First-principles data

Formula, Space group, Case, expt., Functional, Remark, Result
Ba2NbSbSe6, #164, -, -, GGA-PBEsol, -, lattice constant a 7.033 Å; density 5.585 g/cm³; mean distance to the nearest neighbour 2.793 Å
ordered Hf0.5Ti0.5Si0.5Ge0.5, #6, -, -, GGA-PBEsol, -, density of states within about 0.2 eV of the Fermi level 0.334 states/eV per atom
orthorhombic BTO, -, +0.75% [001] uniaxial strain, -, GGA-PBEsol, -, "energy relative to the unstrained cell 0.295 meV/atom; uniaxial stress, positive in tension 1.261 GPa"
MgCdSe2, P3m1, on the lattice of MgCdS2, -, PET-MAD-S 1.6 (machine-learned potential), without LO-TO splitting, top optical phonon 336 cm-1
ordered AgInS0.5Se1.5, #5, -1.5% [100] uniaxial strain, -, DFT-LDA, -, lattice constant a 12.82 Å; lattice constant b 6.001 Å; lattice constant c 5.921 Å; density 5.824 g/cm³; mean distance to the nearest neighbour 2.501 Å; shortest distance from S to its first shell of neighbours 2.443 Å
diamond-cubic germanium, #227, -, "bulk modulus = 77.8 GPa (diamond, single crystal, from stiffness constants)", PBEsol+D3(BJ), -, bulk modulus 72 GPa
C4HfTa3, #12, -, -, r2SCAN meta-GGA, -, lattice constant a 10.57 Å; lattice constant b 3.184 Å; lattice constant c 5.513 Å; density 13.99 g/cm³; mean distance to the nearest neighbour 2.237 Å; β of the conventional cell 100.0 °
In2SbAs, Ima2, -, -, PBE+D3(BJ), doubtful: it includes the strain energy of another functional's geometry, energy relative to the P-4m2 order 1.767 meV/atom
antiperovskite CGaMn3, -, same cell size and shape as Mn3AlC, "unstrained CGaMn3 (Pm-3m): saturation moment per atom = 0.6622 μB (powder, in a saturating field, 4.2 K, high-field magnetisation)", GGA-PBEsol, -, net moment 0.78 μB/atom
C2GeZnZr4, #187, -2.4% [11-20] uniaxial strain, -, SevenNet-0 (machine-learned potential), -, volume 17.0 Å³/atom
ordered NiS0.5Te0.5, #160, -3.6% isotropic strain within the (0001) plane, -, PBE+D3(BJ), -, volume 16.2 Å³/atom
CHfN2Ti2, #156, -, -, vdW-DF-cx, -, volume 10.4 Å³/atom
BrNi2Sb, #187, pressure: 10 GPa, -, r2SCAN meta-GGA, -, density of states within about 0.2 eV of the Fermi level 0.436 states/eV per atom; mean Fermi velocity 5.029 10⁵ m/s
In2N5Y3, #166, -, -, GGA-PBE, -, mean electron mass 0.32 m_e
AlAuSeTe, #25, pressure: 2 GPa, -, r2SCAN+D3(BJ), -, volume 23.4 Å³/atom
Cu3Ni3In2Sb2, Pmm2, -3.6% biaxial strain in the (001) plane, -, GGA-PBEsol, -, lattice constant a 4.029 Å; lattice constant b 5.029 Å; lattice constant c 7.619 Å; density 9.034 g/cm³; mean distance to the nearest neighbour 2.456 Å; shortest distance from In to its first shell of neighbours 2.514 Å
ordered NaCl0.5Br0.5, #166, +2% isotropic strain within the (10-10) plane, -, MACE-MPA-0+D3(BJ) (machine-learned potential), -, volume 24.4 Å³/atom
ordered Ge0.3125Si0.6875, #6, +2% isotropic strain within the (010) plane, -, GFN1-xTB (tight binding), -, volume 23.3 Å³/atom
AsSbSeTe2, -, nanosheet, -, LAK, -, electron affinity 4.17 eV
ordered RuGe0.75Si0.25, #146, -0.5% isotropic strain within the (0001) plane, -, GGA-PBE, -, volume 14.2 Å³/atom
rock-salt yttrium antimonide, -, -, volume = 29.28 Å³/atom (diffraction), GGA-PBEsol, -, volume 28.6 Å³/atom
Co2Nb, #227, -, volume = 12.95 Å³/atom (diffraction), revTPSS, -, volume 12.4 Å³/atom
CoPd, P3m1, spins ferromagnetic, "CoPd (phase not stated): ordered moment = 2 μB (for Co, neutron diffraction)", r2SCAN meta-GGA, -, density of states within about 0.2 eV of the Fermi level 1.034 states/eV per atom; spin polarisation near the Fermi level -66.39 %; largest spin moment on one atom 2.167 μB
cesium sodium scandium chloride, #123, pressure: 8 GPa, -, DFT-LDA, -, volume 22.4 Å³/atom
C3Si5, #6, pressure: 3 GPa, -, r2SCAN meta-GGA, -, density of states within about 0.2 eV of the Fermi level 0.227 states/eV per atom
LAO, #140, -, LaAlO3 (Pm-3m): volume = 11.08 Å³/atom (diffraction), MACE-MPA-0+D3(BJ) (machine-learned potential), -, volume 10.9 Å³/atom
Al2As3Ga3N2, #160, -, -, GGA-PBE, -, density of states within about 0.2 eV of the Fermi level 0.087 states/eV per atom
BaCs2O12V4, #123, -, -, PBE+U, -, energy of formation -2.58 eV/atom
ordered Zn0.25Hg0.75Se, #215, -, -, r2SCAN meta-GGA, -, bulk modulus 53 GPa
O8ReY3, #63, -, -, GGA-PBE, -, mean electron mass 1.87 m_e
FeNi9Pt2, #123, -1% [001] uniaxial strain, -, EAM (force field), -, volume 11.3 Å³/atom
Zr3Sc, Pm-3m, +1.12% shear strain between [110] and [001], -, vdW-DF-cx, -, density of states at the Fermi level 1.623 states/eV per atom